Calculated properties

## BaTi2N2Se2 [Immm]
DFT (r2SCAN) results
V/N: 18.5 Å3/atom

## hexagonal Ba1 Hg1 Tl1 [P6<sub>3</sub>/mmc]
DFT (r2SCAN) results
V/N: 33.3 Å3/atom

## Li5Fe2O7 [Cc]
r2SCAN+U results
V/N: 10.6 Å3/atom

## calcite LuBO<sub>3</sub>
r2SCAN+rVV10 results
V/N: 11.2 Å3/atom
observed: volume = 11.31 Å³/atom (diffraction)

## tetragonal F4 Fe1 [P4<sub>2</sub>/mnm]
r2SCAN+U+rVV10 results
V/N: 11.9 Å3/atom

## tetragonal F1 Fe1 O1 [P4/mbm]
r2SCAN+U results
V/N: 13.8 Å3/atom

## triclinic Ca2 Cl4 Fe1 Se1 [P-1]
r2SCAN+U+rVV10 results
V/N: 26.6 Å3/atom

## orthorhombic B1 Fe2 O4 [Pnma]
DFT (r2SCAN) results
V/N: 9.7 Å3/atom
observed: B1 Fe2 O4 (P21/c): volume = 9.83 Å³/atom (diffraction)

## NbI4 [Cmc21]
r2SCAN+rVV10 results
V/N: 36.1 Å3/atom

## rhombohedral ordered SrSe<sub>0.5</sub>S<sub>0.5</sub> [R-3m]
HSEsol results
V/N: 28.2 Å3/atom

## orthorhombic I5 Mn1 Nb1 [Ama2]
r2SCAN+U results
V/N: 45.3 Å3/atom

## orthorhombic Ag1 Au1 Hg1 P2 [Cmcm]
r2SCAN+rVV10 results
V/N: 21.0 Å3/atom

## orthorhombic Cs1 Cu4 I1 S4 [Cmmm]
DFT (r2SCAN) results
V/N: 23.6 Å3/atom

## FePO4 [C2221]
r2SCAN+U results
V/N: 15.4 Å3/atom
observed: FePO4 (P3121): volume = 13.73 Å³/atom (diffraction)

## cubic Al7 Dy4 Mo1 [F-43m]
DFT (r2SCAN) results
V/N: 20.0 Å3/atom

## tetragonal C2 Fe1 Sc1 [P4/nmm], no spin
DFT (r2SCAN) results
V/N: 10.0 Å3/atom

## rock-salt CsBr [Fm-3m]
r2SCAN+rVV10 results
V/N: 47.2 Å3/atom

## tetragonal Mn1 O4 Sn1 [P-42<sub>1</sub>m]
r2SCAN+U results
V/N: 10.7 Å3/atom

## rhombohedral Co1 I12 Lu6 [R-3]
r2SCAN+U+rVV10 results
V/N: 35.5 Å3/atom

## rhombohedral Cs1 In1 O2 [R-3m]
r2SCAN+rVV10 results
V/N: 16.7 Å3/atom

## Cs2NiSe6 [C2/m]
r2SCAN+rVV10 results
V/N: 30.9 Å3/atom

## rock-salt TiN [Fm-3m]
DFT (r2SCAN) results
V/N: 9.5 Å3/atom
observed: volume = 9.51 Å³/atom (diffraction)

## trigonal Br1 Cl1 Gd1 [P-3m1]
r2SCAN+rVV10 results
V/N: 27.8 Å3/atom

## monoclinic Cr5 Cs1 Se5 Te3 [Cm]
DFT (r2SCAN) results
V/N: 24.9 Å3/atom